{"formula": "zinc blende boron phosphide", "sg": "F-43m", "case": "+3% equibiaxial strain in (001)", "xc": "PBEsol", "calculated band gap [eV]": 0.54, "lab value": "unstrained BP (zincblende, F-43m): band gap 2.1 eV (300 K)"}
{"formula": "calcium carbide", "sg": "I4/mmm", "xc": "PBE", "atomic volume [A^3/atom]": 16.1, "lab value": "CaC2 (P-1): volume 16.32 Å³/atom (diffraction)"}
{"formula": "B2 RuTi", "sg": "Pm-3m", "xc": "PBE", "mean density of states in a window of roughly ±0.2 eV centred on EF [states/eV per atom]": 0.255, "average band velocity magnitude at EF [10⁵ m/s]": 7.326, "directionally averaged bare plasma frequency [eV]": 4.998, "direction-averaged resistivity scaling figure of merit (ρ0λ) [10⁻¹⁶ Ω m²]": 14.37}
{"formula": "AlInN2", "sg": "R3m", "case": "-1.5% equibiaxial strain in (0001)", "xc": "PBEsol on HSE06 bands with spin–orbit coupling", "orientation-averaged electron mobility at 300 K [cm²/Vs]": 1061, "average electron mobility in the strained plane at 300 K [cm²/Vs]": 932.4, "mobility of electrons along the normal to the strained plane at T = 300 K [cm²/Vs]": 1317, "p-type carrier mobility at 300 K (orientational average) [cm²/Vs]": 42.76, "300 K average hole mobility in the plane of the applied strain [cm²/Vs]": 58.45, "hole mobility perpendicular to the strained plane at 300 K [cm²/Vs]": 11.37}
{"formula": "alpha-tin", "case": "+0.75% equibiaxial strain in (110)", "xc": "PBEsol", "atomic volume [A^3/atom]": 35.3, "lab value": "unstrained Sn (Fd-3m): volume 34.19 Å³/atom (diffraction)"}
{"formula": "rock salt scandium arsenide", "sg": "Fm-3m", "xc": "WC", "mean density of states in a window of roughly ±0.2 eV centred on EF [states/eV per atom]": 0.136, "directionally averaged bare plasma frequency [eV]": 3.115, "direction-averaged resistivity scaling figure of merit (ρ0λ) [10⁻¹⁶ Ω m²]": 37.38}
{"formula": "graphite (carbon)", "sg": "P63/mmc", "case": "-1% equibiaxial strain in (0001)", "xc": "r²SCAN+rVV10", "total energy per atom referenced to zero strain [meV atom⁻¹]": 7.404, "⟨σ∥⟩ (tension positive) [GPa]": -13.61}
{"formula": "AlB2-type zirconium diboride", "case": "-0.8% uniaxial deformation along [11-20]", "xc": "PBEsol", "room-temperature resistivity [uOhm cm]": 4.7, "lab value": "unstrained ZrB2 (AlB2 type, P6/mmm): resistivity 9.2 μΩ cm (293 K)"}
{"formula": "Zr3HfN4", "sg": "P4/mmm", "xc": "r²SCAN", "C33 [GPa]": 578.2, "C44 [GPa]": 128.1, "polycrystalline Poisson's ratio ν (Hill average)": 0.251, "polycrystalline longitudinal sound velocity [km s⁻¹]": 7.376, "transverse acoustic velocity vT in polycrystalline form [km s⁻¹]": 4.255, "Debye temperature from elastic wave velocities [K]": 615.4}
{"formula": "α-KHF2", "sg": "I4/mcm", "xc": "PBEsol", "remark": "without LO-TO splitting", "highest phonon wavenumber at q = 0 (without LO–TO splitting) [cm^-1]": 1786, "lab value": "highest zone-centre phonon 1450 cm⁻¹ (infrared absorption between 90 and 293 K)"}
{"formula": "boron nitride", "sg": "P-6m2", "case": "-3% equibiaxial strain in (0001)", "xc": "GFN1-xTB (tight binding)", "total energy per atom referenced to zero strain [meV atom⁻¹]": 61.32, "⟨σ∥⟩ (tension positive) [GPa]": -38.02}
{"formula": "rutile-type iridium oxide", "case": "+2.4% equibiaxial strain in (001)", "xc": "PBEsol", "ρλ product along [001] [10⁻¹⁶ Ω m²]": 16.76, "total energy per atom referenced to zero strain [meV atom⁻¹]": 16.76, "⟨σ∥⟩ (tension positive) [GPa]": 10.18}